Experimentally, C16H10O4S10 (P-1) has a volume of 13.41 Å³/atom (110 K, diffraction). When triclinic C16H10O4S10 (P-1, #2) is calculated with rev-vdW-DF2, the V/N is 13.3 Å³ per atom.
When SiI3F (Pnma) (at 4.5 GPa) is calculated with HSE06+D3(BJ), the V/N is 28.1 Å³ per atom.
We ran PET-OMAD-S (machine-learned potential) on monoclinic Pd8Mg6SbAs (P2/m, #10) and found that its V/N is 15.8 Å³ per atom.
When hexagonal Al3RuHf2 (P6_3/mmc, #194) is calculated with optPBE-vdW, the V/N is 17.0 Å³ per atom.